Compound & Symmetry & Functional & Calculated bandgap energy [eV] & experiment \\
\hline
tetragonal Be$_{2}$SiO$_{4}$ (beryllium silicate) & I$\bar{4}$2d & r2SCAN meta-GGA & 6.92 & Be2SiO4 (R-3): band gap 8.5 eV (single crystal, 300 K, estimate from VUV reflection and luminescence excitation spectra) \\